1. Ta<sub>2</sub>Nb<sub>4</sub>C<sub>3</sub>N<sub>3</sub> [P3m1, #156]: DFT (PBE) volume per atom 10.9 A^3/atom
2. K2SeBr6 [Fm-3m], -1% biaxial strain in the (001) plane: DFT (PBE) calculated electronic band gap 1.45 eV
3. MoWGe<sub>2</sub> [P2<sub>1</sub>, #4]: PET-OMAD-S (machine-learned potential) formation enthalpy -0.09 eV atom⁻¹
4. wurtzite GaAs [P6<sub>3</sub>mc, #186]: PW91 shear modulus (VRH average) 40.04 GPa, Hill-averaged Young's modulus 98.57 GPa, elastic modulus C<sub>11</sub> 120.7 GPa, elastic modulus C<sub>12</sub> 38.07 GPa, elastic modulus C<sub>13</sub> 23.18 GPa [measured: GaAs (F-43m): shear modulus 46.6 GPa, Young's modulus 116 GPa]
5. TiTaN2 [P4/mmm], +3% biaxial strain in the (001) plane: TPSS calculated electronic band gap 0.00 eV
6. HfTiN2 [C2/m], +2.4% biaxial strain in the (001) plane: MACE-MPA-0 (machine-learned potential) energy difference ΔE with respect to the unstrained lattice 17.85 meV per atom, average in-plane stress (σ<sub>xx</sub> + σ<sub>yy</sub>)/2 (tensile > 0) 10.77 GPa
7. NaGdGeO<sub>4</sub> [Pnma, #62]: PBE+U cell length a 11.65 Å, lattice parameter b 6.606 Å, unit-cell parameter c 5.364 Å [measured: a = 11.549, b = 6.533, c = 5.301 Å (polycrystal, 295 K, powder X-ray diffraction, on the paper's own axes)]
8. CaTi<sub>2</sub>Mn<sub>2</sub>O<sub>9</sub> [Pmmn, #59]: DFT (r2SCAN) largest local spin magnetic moment μ<sub>spin</sub> 2.790 μB
9. zinc blende CuI: PBE+D3(BJ) calculated electronic band gap 1.24 eV [measured: band gap 3.1 eV (γ, direct)]
10. Ba<sub>2</sub>YCu<sub>3</sub>O<sub>8</sub> [P4/mmm, #123], (100) biaxial strain, ε = -0.75%: DFT (PBEsol) calculated electronic band gap 0.00 eV
11. WNi [P4/mmm, #123]: CHGNet 0.3.0 (machine-learned potential) (remark: without LO-TO splitting) highest phonon wavenumber at q = 0 (without LO–TO splitting) 200 cm⁻¹
12. AgAu<sub>4</sub>In [P-6m2, #187]: DFT (PBEsol) formation enthalpy -0.06 eV atom⁻¹
13. AuC<sub>6</sub> [P6/mmm, #191]: GFN1-xTB (tight binding) (remark: doubtful: it relaxed to a cell whose proportions differ from the given one's by over 8%) volume per atom 13.6 A^3/atom
14. NbOCl<sub>3</sub> [P-42<sub>1</sub>m, #113], uniaxial [100] strain of +3.6%, laterally clamped: r2SCAN+D3(BJ) (remark: doubtful: the differences between the cells may be largely numerical noise or rounding) average electron effective mass 6.31 m0
15. RuVO<sub>4</sub> [Cmmm, #65]: DFT (PBEsol) volume per atom 9.9 A^3/atom
16. BaCaTi2O6 [Amm2], on the lattice of BaSrTi2O6: DFT (PBEsol) calculated minimum direct energy gap 2.097 eV
17. Sr<sub>2</sub>SbNbO<sub>6</sub> [Pmm2, #25]: DFT (PBE) directional harmonic mean hole mass ⟨1/m<sub>h</sub>*⟩⁻¹ 0.835 m0
18. InGaAsSb [Pmm2, #25], (010) biaxial strain, ε = +1.5%: PBEsol+D3(BJ) volume per atom 28.0 A^3/atom
19. HfTa3O8 [R-3], at 1.5 GPa: SevenNet-0 (machine-learned potential) volume per atom 11.2 A^3/atom
20. YSc<sub>2</sub>AlN<sub>4</sub> [I-4m2, #119]: PET-OMat-S (machine-learned potential) (remark: without LO-TO splitting) highest phonon wavenumber at q = 0 (without LO–TO splitting) 615 cm⁻¹
21. SiO<sub>2</sub> [C222<sub>1</sub>, #20], (001) biaxial strain, ε = +2%: BKS (force field) volume per atom 15.5 A^3/atom [measured: unstrained SiO2 (C2221): volume 15.08 Å³/atom (diffraction)]
22. SnSe<sub>2</sub> [I-42d, #122]: DFT (r2SCAN) (remark: doubtful) average electron effective mass 0.30 m0 [measured: SnSe2 (trigonal, P-3m1): electron mass 0.4 m_e]
23. MnTe [P63/mmc]: DFT (PBE) (remark: not the ground state) mean density of states in a window of roughly ±0.2 eV centred on E<sub>F</sub> 0.661 states/eV per atom, spin polarization near the Fermi level -6.56 %, largest local spin magnetic moment μ<sub>spin</sub> 3.830 μB [measured: ordered moment 4.62 μB (for Mn, at 2 K, by neutron diffraction, on a single crystal)]
24. CO<sub>2</sub> [P4<sub>2</sub>/mnm, #136], under 4 GPa pressure: PBE0@PBE calculated electronic band gap 3.08 eV
25. Rb<sub>2</sub>KFeO<sub>3</sub> [C2/m, #12]: PBE+U total magnetic moment per atom 0.00 Bohr magnetons per atom
26. Sr2HfSiO6 [P4/mmm], at 5 GPa: DFT (PBEsol) volume per atom 11.6 A^3/atom
27. MoSeTe [P-6m2, #187], (0001) biaxial strain, ε = -1%: rev-vdW-DF2 cell length a 3.381 Å, unit-cell parameter c 13.61 Å, crystal density 7.456 g/cm3, nearest-neighbor distance averaged over all atoms 2.632 Å, shortest Te–neighbor distance in the first coordination shell 2.707 Å, longest center-to-vertex distance in the Te coordination polyhedron 2.707 Å
28. MnFeNi<sub>6</sub> [P4/mmm, #123], (001) biaxial strain, ε = -2.4%: PET-OMat-S (machine-learned potential) volume per atom 10.9 A^3/atom
29. Pb<sub>5</sub>HgSTe<sub>5</sub> [Cm, #8]: PET-OMat-S (machine-learned potential) volume per atom 40.6 A^3/atom
30. CdHgZnS3 [P3m1], +2.25% shear strain between [1-100] and [11-20]: HSE06@PBE calculated minimum direct energy gap 1.474 eV
31. Co2GeS2Se [P21], -1.2% biaxial strain in the (010) plane: DFT (PBEsol) longest center-to-vertex distance in the Se coordination polyhedron 2.372 Å, ε<sub>⊥</sub> (normal to the (010) plane) 0.450 %
32. In<sub>2</sub>GaAlN<sub>4</sub> [Pc, #7]: HSE06@PBE calculated minimum direct energy gap 1.994 eV